Task: estimate the r²SCAN result for the point defect Se_{O} (next to 1 Ti) in layered perovskite strontium orthotitanate (5% Se).
Answer: calculated width of the largest electronic gap close to EF 1.934 eV and calculated occupied-unoccupied gap 1.934 eV
In the lab, undoped Sr2TiO4 (I4/mmm) shows a band gap of 3.52 eV (powder, 295 K, diffuse reflectance).